Computed values

Compound; Space group; Case; Method; Remark; Result; observed
SnBeS2; Cm; two-dimensional crystal, 2L; PBE+D3(BJ); doubtful; conduction band minimum below the vacuum level 4.41 eV; -
ordered W0.5Mo0.5; -; (001) slab, ~9 Å slab cut parallel to {110} of the cubic parent structure, with Ta occupying the outermost Mo sites; DFT (PBEsol); -; workfunction 4.85 eV; -
MoVS2Se2; P3m1; -; r2SCAN+rVV10; -; "electronic density of states near the Fermi level (within about 0.4 eV) 0.144 states/eV per atom; spin polarization ratio near the Fermi energy -35.35 %; largest atomic spin magnetic moment 0.983 μ_B"; -
WPBr; R3m; two-dimensional crystal, 1L; DFT-LDA; doubtful; conduction band minimum below the vacuum level 5.78 eV; -
Al3P2As; I-4m2; (100) face, 7.9 Å slab; r2SCAN+D3(BJ); -; ionization potential 5.85 eV; -
Ru; -; (0001) face, 4.2 Å slab; LDA (VWN); doubtful: it includes the strain energy of another functional's geometry; surface energy σ 3.11 J m⁻²; -
ordered Mg0.5Zn0.5O; C2; neutral Mg_Zn defect (site 2 of 3), 36-atom supercell; PBEsol+D3(BJ); -; "computed largest spacing between adjacent energy levels near the Fermi level 2.079 eV; computed energy gap between occupied and unoccupied states 2.079 eV"; Mg0.5Zn0.5O (alloy): band gap 4.5 eV (film, metastable solid solution)
rhombohedral WS2; -; two-dimensional crystal, 1L; DFT-LDA; doubtful: it includes the strain energy of another functional's geometry; enthalpy of formation -0.98 eV atom⁻¹; -
low kalsilite (KAlSiO4); -; Fe_Si defect, 1 in every 6 substituted; PBE0; -; "computed largest spacing between adjacent energy levels near the Fermi level 2.605 eV; computed energy gap between occupied and unoccupied states 2.101 eV; total spin magnetic moment of the cell 4 μ_B; largest atomic spin magnetic moment 3.451 μ_B"; -
Nb3Mo4; C2/m; (001) face, 7.1 Å slab; r2SCAN+rVV10; -; computed energy gap 0.00 eV; -
VNbO4; P2_1/c; neutral Vac_O defect (next to 1 Nb and 2 V), 36-atom supercell; WC; -; "electronic density of states near the Fermi level (within about 0.4 eV) 0.438 states/eV per atom; spin polarization ratio near the Fermi energy 52.30 %; total spin magnetic moment of the cell 13.57 μ_B; largest atomic spin magnetic moment 1.843 μ_B"; -
PtNiCu2; Cm; (010) face, 7.9 Å slab; BLYP; -; total magnetic moment per atom 0.14 μ_B/atom; -
Sr2TiHfO6; I4/m; -; DFT (PBEsol); doubtful; harmonic mean of the directional hole effective masses 2.015 m0; -
PtPdSi2; Pmn2_1; (100) face, 3.5 Å slab; DFT (PBEsol); -; "mean NN distance 2.407 Å; slab thickness between the outermost nuclei 2.556 Å; shortest interatomic distance 2.407 Å"; -
CdBiO2Cl; P2_1/m; -; MACE-MPA-0+D3(BJ) (machine-learned potential); -; volume per atom 19.1 Å³ per atom; volume 18.65 Å³/atom (293 K, diffraction)
GaScO3; C2/m; -; DFT (PBE); -; "length of lattice vector a 12.95 Å; unit cell dimension b 3.194 Å; c-axis length 6.005 Å; ρ 4.453 g cm⁻³; mean NN distance 1.908 Å; angle β between the conventional lattice vectors a and c 102.4 deg"; -
B19 MoIr; -; -; WC; doubtful: it includes the strain energy of another functional's geometry; enthalpy of formation -0.33 eV atom⁻¹; -
In2TeS; Pmn21; (100) surface, 8.4 Å film; DFT (PBEsol); -; conduction band minimum below the vacuum level 4.45 eV; -
TaNbW5Mo; R3m; neutral W_Ta defect, 32-atom host supercell, chemical potentials taken from the elemental phases; optB88-vdW; doubtful: it includes the strain energy of another functional's geometry; formation energy 0.17 eV; -
ScPb2TaO6; Pmm2; Bi_Pb defect, 1 in every 8 substituted; PET-OMAD-S (machine-learned potential); -; substitution energy E_sub 0.60 eV; -
stishovite (SiO2); -; neutral V_Si defect, supercell size: 24 atoms, chemical potential limit: Si-rich; DFT (PBE); doubtful: it includes the strain energy of another functional's geometry; formation energy 13.41 eV; -
K4AgAuBi2; C2/m; -; DFT-LDA; -; volume per atom 32.4 Å³ per atom; -
ZrSnS4; Imma; (110) face, 10.2 Å slab; DFT (PBE); -; conduction band minimum below the vacuum level 5.24 eV; -
ZrS; P6_3/mmc; -; r2SCAN+SOC; doubtful: it includes the strain energy of another functional's geometry; enthalpy of formation -1.78 eV atom⁻¹; -